First-principles data

Task: estimate the GGA-PBEsol result for ordered MgS0.5Se0.5 (space group P3m1).
Answer: volume 24 Å³/atom

Q: What does GGA-PBE give for O6PbSnSr2 (space group Fm-3m)?
A: The volume is 15 Å³/atom.

Task: estimate the GGA-PBEsol result for Au3CsSe2 (space group P-3m1).
Answer: volume 30 Å³/atom
In experiments on it, the volume is 29.64 Å³/atom (diffraction).

Q: What does GGA-PBEsol give for ordered Ge1.5Si1.5N4 (space group Imm2) (-2% biaxial strain in the (001) plane)?
A: The volume is 9 Å³/atom.

Q: What does rev-vdW-DF2 give for ClNPbZn (space group P3m1) (+3% biaxial strain in the (0001) plane)?
A: The volume is 24 Å³/atom.

Task: estimate the GGA-PBEsol result for MnPtSb (space group F-43m).
Answer: volume 19 Å³/atom
In the lab, it shows a volume of 19.86 Å³/atom (diffraction).

Task: estimate the r²SCAN result for ordered Sc0.75In0.25N (space group P21/m) (+0.75% uniaxial strain along [100]).
Answer: volume 12 Å³/atom

Q: What does r²SCAN give for NiAs-type nickel bismuthide (space group P63/mmc) (-2% uniaxial strain along [0001])?
A: The volume is 19 Å³/atom.